First-principles data

PBE gives cubic CaMg3 [Fm-3m, #225] (remark: doubtful: it includes the strain energy of another functional's geometry) a formation energy of -0.05 eV per atom. PBE+D3 predicts that hexagonal LaAs [P6_3/mmc, #194] (input structure: wurtzite (B4)) has a formation energy of -1.32 eV per atom. In experiments on LaAs (NaCl structure, Fm-3m), the formation enthalpy is -73 kcal/mol. LDA gives monoclinic ordered Al0.5Ga0.5N [Cm, #8] a formation energy of -1.44 eV per atom. RPBE gives tetragonal Sr2GaTaO6 [P4/mbm, #127] (remark: doubtful: it includes the strain energy of another functional's geometry) an energy relative to the I4/m order of 27.64 meV/atom. PBEsol predicts that β-Co has a bulk modulus of 237 GPa. When it is measured, the bulk modulus is 187 GPa (fcc). PBE gives tetragonal Fe2Pt3 [I4/mmm, #139] a formation energy of -0.23 eV per atom. r2SCAN gives orthorhombic MoZrN2 [Pnnm, #58] (remark: doubtful: it includes the strain energy of another functional's geometry) a formation energy of -1.06 eV per atom. PBE gives hexagonal WSn2 [P6_222, #180] an elastic constant C44 of 59.17 GPa, a Poisson's ratio (Hill average) of 0.284, a longitudinal speed of sound in a polycrystal of 4.319 km/s, a transverse speed of sound in a polycrystal of 2.372 km/s and an elastic Debye temperature of 290.3 K. r²SCAN+D3(BJ) gives TaMoS2Se2 [P-6m2] (+2.4% biaxial strain in the (0001) plane) a volume of 20.7 Å³ per atom. MACE-MPA-0 (machine-learned potential) predicts that rhombohedral Co2Cu3 [R-3m, #166] has a shear modulus (Hill average) of 70.04 GPa, a Young's modulus (Hill average) of 183.0 GPa, an elastic constant C11 of 291.7 GPa, an elastic constant C12 of 127.6 GPa, an elastic constant C13 of 76.98 GPa and an elastic constant C33 of 275.8 GPa. PBE gives orthorhombic FeCoPtNi [Pmmm, #47] (-1% biaxial strain parallel to (001)) a lattice constant a of 3.606 Å, a lattice constant b of 3.627 Å, a lattice constant c of 3.784 Å, a density of 12.37 g/cm³, a mean distance to the nearest neighbour of 2.557 Å and a shortest distance from Co to its first shell of neighbours of 2.557 Å. r2SCAN predicts that hexagonal K5NaSe3 [P-62m, #189] has a hole mass (harmonic mean over directions) of 1.533 m_e. PBE gives YF3 [Pm-3m] a computed band gap of 7.18 eV. PBE gives tetragonal Ni2PCl [P-4m2, #115] (+0.8% biaxial strain parallel to (110)) a lattice constant a of 3.100 Å, a lattice constant c of 6.642 Å, a density of 4.782 g/cm³, a mean distance to the nearest neighbour of 2.219 Å, a shortest distance from P to its first shell of neighbours of 2.165 Å and a longest distance from P to its first shell of neighbours of 2.165 Å. PBEsol gives rhombohedral RbLiTaNbO6 [R3m, #160] a formation energy of -2.59 eV per atom. PBE predicts that rhombohedral WSn3S8 [R-3m, #166] ((0001) biaxial strain, ε∥ = -2.4%, ε⊥ = 0) has a mean distance to the nearest neighbour of 2.498 Å, a shortest distance from W to its first shell of neighbours of 2.420 Å and a longest distance from W to its first shell of neighbours of 2.420 Å. MACE-MPA-0 (machine-learned potential) predicts that rhombohedral CdSnO3 [R3m, #160] has an elastic constant C11 of 128.3 GPa, an elastic constant C12 of 157.2 GPa, an elastic constant C13 of 96.54 GPa, an elastic constant C33 of 202.6 GPa and an elastic constant C44 of 20.04 GPa. PBEsol gives orthorhombic ScPb2NbO6 [Amm2, #38] (-1% biaxial strain parallel to (001)) a volume of 13.5 Å³ per atom. rev-vdW-DF2 predicts that PbSi3C6 [R3m] has a density of states within about 0.2 eV of the Fermi level of 0.185 states/eV per atom. PBEsol predicts that tetragonal CaSrSn2O6 [P4/mmm, #123] has a mean electron effective mass of 0.21 electron masses. PBEsol gives GaAlPAs [Pmm2] a static dielectric constant of 12.6. HSE06 predicts that Ga5AlN5Sb [Cm] has a computed band gap of 0.00 eV. PBE predicts that tetragonal Pb2CdSeTe2 [I4mm, #107] (+3% biaxial strain parallel to (001)) has a volume of 33.0 Å³ per atom. Stillinger-Weber (force field) gives 10H-ZnS (-0.8% biaxial strain parallel to (0001)) a volume of 19.6 Å³ per atom. As measured, unstrained ZnS (10-layer polytype, P63mc) has a volume of 19.76 Å³/atom (diffraction). PBE+D3(BJ) predicts that trigonal ordered Hf0.5Ti0.5S2 [P-3m1, #164] (uniaxial strain ε = +1.2% along [0001]) has a lowest optical phonon at the zone centre (negative if imaginary) of 28.24 cm⁻¹. PBEsol gives orthorhombic VS [Cmcm, #63] (fixed VSe cell) a mean distance to the nearest neighbour of 2.533 Å and a mean distance from the S site to its 6 nearest neighbours of 2.565 Å. LDA gives rhombohedral SrPbCl4 [R-3m, #166] an elastic constant C13 of 41.83 GPa, an elastic constant C33 of 62.31 GPa, an elastic constant C44 of 20.12 GPa, a Poisson's ratio (Hill average) of 0.364, a longitudinal speed of sound in a polycrystal of 3.860 km/s and a transverse speed of sound in a polycrystal of 1.786 km/s. PET-OMat-S (machine-learned potential) gives orthorhombic MnFePtNi [Pmmm, #47] (-2.4% biaxial strain parallel to (001)) an energy relative to the unstrained cell of 17.89 meV/atom and a mean in-plane stress, positive in tension of -11.61 GPa. PBEsol predicts that CoPdNi2 [R3m] has a volume of 11.6 Å³ per atom. MACE-MPA-0 (machine-learned potential) gives orthorhombic ScTaO4 [Cmmm, #65] (-3.6% biaxial strain parallel to (001)) an energy relative to the unstrained cell of 36.58 meV/atom and a mean in-plane stress, positive in tension of -14.00 GPa. PBE predicts that K2NiF4-type Sr2ZrO4 (+2.4% biaxial strain parallel to (001)) has a computed band gap of 3.02 eV. PBE gives cubic CsPbCl3 [Pm-3m] (+1.6% biaxial strain in the (001) plane, other dimensions held) a mean distance to the nearest neighbour of 3.125 Å, a shortest distance from Cs to its first shell of neighbours of 4.081 Å and a longest distance from Cs to its first shell of neighbours of 4.113 Å.